Calculated properties

- Bi3(TeO6)(BO3) (#173): MS2 theoretical smallest valence-to-conduction band separation at the same k-point 3.06 eV
- K3Nb2AsSe11 (#9): DFT-r2SCAN ΔE_f -0.86 eV/atom
- stibnite antimony(III) sulfide (#62): DFT-HSE06 ΔE_f -0.25 eV/atom; vs experiment: formation enthalpy -36 kcal/mol (298 K)
- HoAu3 (#59): vdW-DF2 ΔE_f -0.80 eV/atom
- BiVO2(SeO3)2 (#14): rVV10 ΔE_f -1.46 eV/atom
- 1T-titanium diselenide: DFT-r2SCAN polycrystalline shear modulus G 19.1 GPa, polycrystalline Young's modulus E 46.3 GPa, Poisson coefficient ν in the isotropic approximation 0.214, elastic tensor component C11 112 GPa, elastic tensor component C12 24.6 GPa, elastic tensor component C13 6.4 GPa; vs experiment: C11 120 GPa, C12 42 GPa
- rhombohedral praseodymium aluminate: HSEsol (remark: 4f levels left out) theoretical smallest valence-to-conduction band separation at the same k-point 5.51 eV
- thallium cadmium sulfate (#198): rVV10 elastic tensor component C33 66.4 GPa, elastic tensor component C44 19.1 GPa, elastic tensor component C66 19.1 GPa; vs experiment: C44 19.5 GPa (I (cubic), single crystal, Brillouin scattering)
- Nowotny–Juza LiCdP: B3LYP lattice parameter a 6.176 angstrom; vs experiment: a = 6.089 Å (powder X-ray diffraction)
- L12-ordered CoPt3: vdW-DF-cx elastic tensor component C33 337 GPa, elastic tensor component C44 130 GPa, elastic tensor component C66 130 GPa; vs experiment: C44 102 GPa (L12 ordered (Cu3Au type), single crystal, 300 K, inelastic neutron scattering)
- NaV2O4 (#15): HSE06+D3 net magnetization 0.43 μB/atom
- Ba2InSbSe5 (Cmc21): RPBE ΔE_f -1.14 eV/atom
- skutterudite CeOs4P12: revTPSS polycrystalline shear modulus G 123 GPa, polycrystalline Young's modulus E 303 GPa, Poisson coefficient ν in the isotropic approximation 0.232, elastic tensor component C11 360 GPa, elastic tensor component C12 102 GPa, elastic tensor component C13 102 GPa
- AlB2-type magnesium diboride: MACE-MPA-0 (a learned potential that was trained on PBE), at its own relaxed structure and not DFT's ΔE_f -0.14 eV/atom; vs experiment: formation enthalpy -13.3 kcal/mol, or -0.192 eV/atom (298 K)
- α-MnS (Fm-3m): rVV10 lattice parameter a 5.162 angstrom; vs experiment: a = 5.224 Å (face-centred cubic)
- chalcocyanite (copper sulphate): r2SCAN0 ΔE_f -1.37 eV/atom; vs experiment: formation enthalpy -184.36 kcal/mol (chalcocyanite)